DFT results

GaAlNP (space group P3m1), ε_[11-20] = -2.25%, uniaxial / r2SCAN / volume 15.0 Å³ per atom
gallium tantalum oxide GaTaO4 (space group Cmmm), ε_[010] = +2%, uniaxial / optB88-vdW / volume 11.3 Å³ per atom
WTiSiN (space group Pmm2) / r2SCAN+D3(BJ)-ATM / volume 12.6 Å³ per atom
CoCu7 (space group Fm-3m) / TM (remark: not the ground state) / volume 11.3 Å³ per atom
Sn3Si6C (space group Imm2), under an applied pressure of 2 GPa / HSE03 / volume 21.2 Å³ per atom
In5GaSb5As (space group P3m1) / r2SCAN / volume 33.0 Å³ per atom
Au-Ag-Sn compound Au3Ag2Sn (space group R32) / PET-OMat-S (machine-learned potential) / volume 18.8 Å³ per atom
calcium germanide CaGe (space group Cmcm), biaxial ε∥ = +3%, (001) plane / r2SCAN / volume 25.8 Å³ per atom
delafossite AgGaO2 (space group R-3m) / r2SCAN / volume 12.0 Å³ per atom; vs experiment: AgGaO2 (Pna21): volume 13.59 Å³/atom (293 K, diffraction)
hexagonal InGaO3 (space group P63/mmc), +0.8% biaxial strain in the (11-20) plane / r2SCAN / volume 11.7 Å³ per atom; vs experiment: unstrained InGaO3 (P63/mmc): volume 11.42 Å³/atom (diffraction)
Pd-Au compound Pd4Au (space group C2/m) / optB88-vdW / volume 15.9 Å³ per atom
AlB5P5As (space group Pm), ε_[010] = -1%, uniaxial / PBEsol / volume 13.1 Å³ per atom
Ti4AuAg (space group P4/mmm) / r2SCAN+SOC / volume 17.0 Å³ per atom
ordered WSe1.5Te0.5 (space group P3m1), biaxial ε∥ = -1.5%, (0001) plane / r2SCAN+rVV10 / volume 21.3 Å³ per atom
ordered Sn0.4Si0.2Ge0.4 (space group R3m) / r2SCAN+SOC / volume 26.9 Å³ per atom
ordered In0.25Al0.75Sb (space group P-43m), under an applied pressure of 1 GPa / PET-OMat-S (machine-learned potential) / volume 31.0 Å³ per atom
Hf-Pd-Al compound Hf4PdAl (space group I422) / PBEsol / volume 19.3 Å³ per atom
zirconium tin nitride Zr2SnN (space group P63/mmc) / PBEsol / volume 16.9 Å³ per atom
NaAlPb2O6 (space group R3) / MACE-MPA-0+D3(BJ) (machine-learned potential) / volume 12.5 Å³ per atom
Ba-Rh-Zn compound BaRhZn2 (space group R3m) / PBEsol / volume 22.8 Å³ per atom
Na2SiSeO6 (space group R3) / r2SCAN+D3(BJ) / volume 10.4 Å³ per atom
Ga5N3Sb2 (space group R3m) / HISS / volume 16.8 Å³ per atom
magnesium zinc phosphide MgZn2P2 (space group P-3m1) / SevenNet-l3i5 (machine-learned potential) / volume 17.6 Å³ per atom
ordered In0.25Al0.75N (space group P3m1) / WC / volume 11.8 Å³ per atom